First-principles data

Task: estimate the HSE06 result for a neutral Ir-on-Mo antisite (site 2 of 3) in V6Mo5Ir (space group Immm) (24-atom cell).
Answer: density of states within about 0.4 eV of the Fermi level 0.382 states/eV per atom

Q: What does PBEsol give for Se_P (next to 4 Ga) in InGa₂P₂Sb (space group Imm2) (1-in-10 replacement)?
A: The substitution energy is 0.19 eV.

Q: What does r²SCAN+D3(BJ)-ATM+SOC give for Bᵢ⁰ in Sc₈Te (space group P6̄2m) (cell size N_atoms = 27)?
A: The density of states within about 0.4 eV of the Fermi level is 1.033 states/eV per atom.

Q: What does PBEsol give for BaIr₄In₆ (space group I4̄2m) (remark: without LO-TO splitting)?
A: The highest zone-center phonon frequency is 218 cm-1.

Q: What does PBEsol+DMFT give for Ti3Cu3S8 (space group R-3m)?
A: The largest lasting moment of a d shell in the paramagnet is 0.043 μB, the largest instantaneous moment of a d shell is 1.461 μB and the mass enhancement of the quasiparticles is 1.039.

Q: What does HSE06 give for NaAg₂Cl₃ (001) (space group I4/mmm) (slab thickness = 16.4 Å)?
A: The computed smallest direct gap is 4.193 eV.

Task: estimate the HSE06 result for HfCo₆Si₆ (101̄1) (space group P6/mmm) (slab thickness = 3.7 Å).
Answer: computed band gap 0.00 eV

Q: What does r2SCAN give for Va_Sn⁰ (site 1 of 2) in ordered Mg₀.₅Hg₀.₅SnSe₂ (space group P2/m) (cell size N_atoms = 32)?
A: The mean outward shift of the defect site's first shell of neighbours is 0.082 Å and the largest shift of a host atom is 0.258 Å.

Task: estimate the HSE06 result for Cd_Ag in AgCNS (space group Pnnm) (1-in-8 replacement).
Answer: computed widest gap near the Fermi level 1.676 eV, computed gap between filled and empty levels 0.662 eV, net spin moment of the cell 1 μB and largest spin moment on one atom 0.243 μB
As measured, AgCNS (C2/c) has a band gap of 3.4 eV (powder, nanostructure, diffuse reflectance).

Q: What does PBEsol give for Co₂Al₂Ge (space group P3̄m1)?
A: The lattice constant a is 3.938 Å and the lattice constant c is 4.906 Å.

Task: estimate the LDA result for Sn_V in a sheet of VTe₄ (1-in-4 replacement) (remark: doubtful: the moment doesn't fit the electron count, so bands are partly filled on this k-mesh).
Answer: net spin moment of the cell 2.604 μB and largest spin moment on one atom 1.897 μB

Q: What does HSEsol give for the (100) surface of SrZn2Sn2 (space group P21/m) (18.7 Å film)?
A: The density of states within about 0.2 eV of the Fermi level is 0.186 states/eV per atom.

Q: What does r2SCAN give for Va_Zn⁰ (next to 12 Zn) in Zn₇Al (space group C2/m) (cell size N_atoms = 32)?
A: The mean outward shift of the defect site's first shell of neighbours is -0.046 Å and the largest shift of a host atom is 0.076 Å.

Task: estimate the PBEsol result for Sn_As (site 1 of 2) in ordered In₀.₅Al₀.₅P₀.₂₅As₀.₇₅ (space group Amm2) (1-in-12 replacement) (remark: doubtful).
Answer: net spin moment of the cell 0.392 μB and largest spin moment on one atom 0.055 μB

Q: What does HSE06 give for Fr₂PdH₆ (110) (space group Fm3̄m) (slab thickness = 12.8 Å)?
A: The computed smallest direct gap is 4.393 eV.

Task: estimate the HSE06 result for Va_Pt⁰ in Ti₂PtAl₃ (space group Cmmm) (cell size N_atoms = 36).
Answer: density of states within about 0.4 eV of the Fermi level 0.423 states/eV per atom